Simulation summary

Li3Pt2Bi2 (I-42d, tetragonal) / r2SCAN+rVV10 / width of the photon-energy range with indefinite permittivity 0.00 eV / chroma √(a*² + b*²) 33 / CIELAB lightness 76 / a* value 9 / CIELAB b* 31 / minimum plasma frequency over polarization directions 4.43 eV
TbRhIn (P-62m) / PBEsol, Reuss's bound at 300 K / PBEsol Reuss bulk modulus KR at 300 K 105.5 GPa
La2Rh2I (P63/mmc, hexagonal) / r2SCAN+rVV10 / calculated density 7.22 g/cm^3 / decomposition energy (negative if stable) 27 meV/atom / E_coh 5.33 eV/atom / electronic DOS g(EF) 0.64 per eV per atom
Nb3As (I-4, tetragonal) / r2SCAN, from the Fermi surface / mean plasma frequency 1.75 eV
ytterbium dibromide (YbBr2) (Pnnm, orthorhombic) / r2SCAN+rVV10 / magnetization M 0.0 μB/atom
radium (Ra) (Fm-3m, cubic) / DFT-r2SCAN / magnetization M 0.0 μB/atom
dilithium selenide (Li2Se) (Pnma, orthorhombic) / DFT-r2SCAN / mean atomic volume 17 Å3/atom; vs measured: Li2Se (Fm-3m): volume 18.05 Å³/atom (diffraction)
Ag7BiO8 (Fm-3m, cubic) / r2SCAN, from the Fermi surface / mean plasma frequency 4.61 eV